ZnCuO₂ in R3m, indium at the zinc position, dopant: In, 25%; vdW-DF-cx; density of states N(E) averaged over approximately E_F ± 0.4 eV: 0.520 states/eV per atom
Ti₃SrBa₂O₉ in P3m1; PBE; average electron effective mass: 1.21 m_0
ZrTaC2 in R-3m; PBEsol; a-axis lattice constant: 3.208 Å; unit-cell parameter c: 15.80 Å; mass per unit volume: 10.47 g/cc; mean nearest-neighbor separation: 2.254 Å; separation of the closest pair of atoms: 2.234 Å
β-brass (ZnCu) in Pm3̄m, (110) face, 6.3 Å thick; LDA (remark: doubtful); density of states N(E) averaged over approximately E_F ± 0.2 eV: 0.307 states/eV per atom
Na3LiO2 in Pn-3m; MACE-MPA-0 (machine-learned potential) (remark: doubtful: the cell and its end members may not have kept one structure); formation energy referenced to the Fm3̄m phases of Li₂O and Na₂O: 89.63 meV/atom
LiPd2Sb in Fm-3m, neutral Li vacancy, 32-atom cell; r2SCAN; density of states N(E) averaged over approximately E_F ± 0.4 eV: 0.425 states/eV per atom
ordered CdTe₀.₅Se₀.₂₅S₀.₂₅ in P4̄2m; PBEsol; directionally averaged hole effective mass (harmonic mean): 0.139 m_0; Voigt–Reuss–Hill shear modulus: 15.06 GPa; E_Hill: 40.96 GPa; ω_max(Γ) of the simulation cell: 244.6 1/cm; formation energy referenced to the P4̄3m phases of Cd₄Se₃S and Cd₄Te₃S: 7.626 meV/atom; ν_H: 0.360
B2 W₀.₅Mo₀.₅, (110) face, 9.0 Å thick; PBE; E_surf: 3.06 J/m^2
Na2PdC2 in P-3m1, (11-20) surface, 6.7 Å film; LDA; valence band maximum below the vacuum level: 4.25 eV
ZrNb3C4 in R-3m, Hf substituting for Nb (site 2 of 2), 1 in 12; PBE; a-axis lattice constant: 3.211 Å; unit-cell parameter c: 31.54 Å; mean dopant–neighbour distance over the 6 closest atoms: 2.281 Å; lattice volume change on a per-atom basis: 0.611 %
SnCuAg in I4/mmm; r2SCAN (remark: without LO-TO splitting); highest Γ-point phonon frequency: 176 1/cm
Ge3Si3N8 in P-6, neutral N interstitial, 28-atom cell, from the pure elements; RPBE (remark: doubtful: it includes the strain energy of another functional's geometry); E_form: 5.86 eV
Zn₂MgO₃ in Immm, (001) face, 13.5 Å thick; rigid-ion Morse (force field); E_surf: 1.98 J/m^2
lonsdaleite (carbon) in P6₃/mmc, (0001) face, 10.4 Å thick hydrogen-passivated film; r2SCAN; calculated energy gap: 2.84 eV [observed: bulk C (diamond, Fd-3m): band gap 5.45 eV (298 K)]
TaWSe4 in Pmmn, sheet, 1 layer; PBE+D3(BJ); mean nearest-neighbor separation: 2.557 Å; vertical height h between the lowest and highest atoms: 3.412 Å; a-axis lattice constant: 3.367 Å; cell length b: 5.843 Å
ordered Cd₀.₅Zn₀.₅S₀.₅Se₀.₅ in P3m1, neutral antisite cadmium on the zinc sublattice (next to 1 S and 3 Se), periodic cell with 32 atoms; HSE06@PBE; calculated largest eigenvalue gap in the neighborhood of the Fermi level: 1.575 eV; calculated energy of the lowest unoccupied state relative to the highest occupied state: 1.575 eV [observed: Cd0.5Zn0.5S0.5Se0.5 (wurtzite, P63mc): band gap 2.45 eV (film, 300 K, optical transmission)]